Mg2Al2Se5 (Cc) | r2SCAN+rVV10 | average volume per atom: 25.4 Å^3/atom
Mn(BF₄)F (C2/c) | r2SCAN+U | average volume per atom: 14.0 Å^3/atom
NaFe₂O₃ (P-1) | r2SCAN meta-GGA | volumetric mass density: 4.89 g/cc | signed distance to the hull of all other phases (positive above): 74 meV/atom | E_coh: 4.76 eV/atom | N(E_F): 0.29 per eV per atom
VMnRh₂ (Fm-3m) | DFT (PBE) | maximum magnetic moment on an individual atom: 3.61 μB | J_s: 1.03 T | absolute spin polarisation at the Fermi level: 3 % | energy change from FM to the most stable non-FM ordering: 31 meV per magnetic atom
Li₂PdI₄ (I4/m) | HSE06 hybrid DFT | calculated E_g: 2.21 eV
Cs₆Cr₅S₈ (Cm) | r2SCAN meta-GGA | E_f: -1.10 eV/atom
GeSi₂H (P-3m1) | r2SCAN+rVV10 | volumetric mass density: 2.91 g/cc | signed distance to the hull of all other phases (positive above): 44 meV/atom | E_coh: 3.96 eV/atom
SrCr₂O₄ (P2/c) | r2SCAN+U | average volume per atom: 12.6 Å^3/atom; vs lab value: SrCr2O4 (Pmmn): volume 12.51 Å³/atom (diffraction)
MnFe₂O₄ (R3m) | r2SCAN+U | volumetric mass density: 4.96 g/cc | signed distance to the hull of all other phases (positive above): 30 meV/atom; vs lab value: MnFe2O4 (jacobsite, spinel, Fd-3m): density 4.99 g/cm³ (298 K, X-ray diffraction)
TiS₃ (P2₁/m) | HSE06 hybrid DFT | average volume per atom: 20.0 Å^3/atom; vs lab value: volume 18.12 Å³/atom (293 K, diffraction)
Sr2MnP2 (P4/nmm) | r2SCAN meta-GGA | volumetric mass density: 3.68 g/cc | signed distance to the hull of all other phases (positive above): 119 meV/atom | E_coh: 3.77 eV/atom | N(E_F): 0.52 per eV per atom
IrPS (Pmn2₁) | r2SCAN meta-GGA | magnetization M: 0.00 μ_B/atom
SrRu₂O₆ (Pmn2₁) | r2SCAN meta-GGA | calculated smallest valence-to-conduction band separation at the same k-point: 0.36 eV; vs lab value: SrRu2O6 (P-31m): band gap 0.4 eV (single crystal, 10 K, Ru L3 RIXS)
Ti₂Be₂CN₂ (R-3m) | r2SCAN+rVV10 | magnetization M: 0.00 μ_B/atom
Ba5Pt2Cd (I4/mcm) | r2SCAN meta-GGA | volumetric mass density: 6.50 g/cc | E_coh: 3.42 eV/atom
ScZrCo2 (Fm-3m) | r2SCAN meta-GGA | volumetric mass density: 6.60 g/cc | signed distance to the hull of all other phases (positive above): -8 meV/atom | E_coh: 5.14 eV/atom | N(E_F): 0.41 per eV per atom
KNaFeO(PO4) (Ama2) | r2SCAN meta-GGA | maximum magnetic moment on an individual atom: 3.53 μB | J_s: 0.00 T | energy change from FM to the most stable non-FM ordering: -328 meV per magnetic atom
BaCuSeF (P4/nmm) | HSE06 hybrid DFT | calculated smallest valence-to-conduction band separation at the same k-point: 2.61 eV | volumetric mass density: 6.00 g/cc | signed distance to the hull of all other phases (positive above): -22 meV/atom; vs lab value: band gap 3.0 eV (P4/nmm, 298 K, bulk, undoped)
elpasolite Cs₂NaLaBr₆ | HSEsol | calculated smallest valence-to-conduction band separation at the same k-point: 5.48 eV | volumetric mass density: 3.97 g/cc | signed distance to the hull of all other phases (positive above): 28 meV/atom; vs lab value: Cs2NaLaBr6 (elpasolite): density 3.93 g/cm³ (single crystal, Ce-doped)
NaH₂AsO₄ (P2₁/c) | r2SCAN+rVV10 | modulus of rigidity (G): 72 GPa | E: 175 GPa
Ti₂CoAu₂ (I4/mmm) | r2SCAN meta-GGA | maximum magnetic moment on an individual atom: 1.76 μB | J_s: 0.00 T | absolute spin polarisation at the Fermi level: 0.0 % | energy change from FM to the most stable non-FM ordering: -7 meV per magnetic atom
Na₃BO₃ (Imm2) | r2SCAN meta-GGA | average volume per atom: 12.3 Å^3/atom; vs lab value: Na3BO3 (P21/c): volume 12.18 Å³/atom (diffraction)
Cu8In2S9 (P-3m1) | r2SCAN meta-GGA | E_f: -0.39 eV/atom
Be₃Al₂C₃ (P6₃mc) | DFT (PBE) | magnetization M: 0.00 μ_B/atom